[GFN1-xTB (tight binding)] TiSi₃C₄ (P3m1), uniaxial strain ∥ [0001]: +1.6%: volume per atom = 11.4 A^3/atom
[GGA-PBEsol] ZnHg₃Te₄ (R3m): volume per atom = 32.8 A^3/atom
[DFT-LDA] HfNbC2 (R-3m): volume per atom = 11.4 A^3/atom
[r2SCAN+rVV10] 1T-NiTe₂ (P-3m1): volume per atom = 22.6 A^3/atom [measured: volume 22.94 Å³/atom (diffraction)]
[GGA-PBEsol] WMoO₆ (R3m): volume per atom = 14.0 A^3/atom
[PET-OMat-S (machine-learned potential)] RhPSe (P213): volume per atom = 16.6 A^3/atom
[r2SCAN+D3(BJ)+SOC] Hf2C (R-3m): volume per atom = 16.1 A^3/atom
[DFT-LDA] Sn5Ge2Si3 (Imm2): volume per atom = 26.2 A^3/atom
[HSE06 hybrid DFT] TiIrRhAl (I-4m2): volume per atom = 14.0 A^3/atom
[r2SCAN meta-GGA] CaTlInBrCl₃ (Cm): volume per atom = 32.5 A^3/atom
[r2SCAN meta-GGA] Al3BP3As (Pmm2), +0.75% biaxial strain in the (001) plane: volume per atom = 18.8 A^3/atom
[PET-OMat-S (machine-learned potential)] half-Heusler ZrRuTe, uniaxial strain ∥ [111]: +0.8%: volume per atom = 21.1 A^3/atom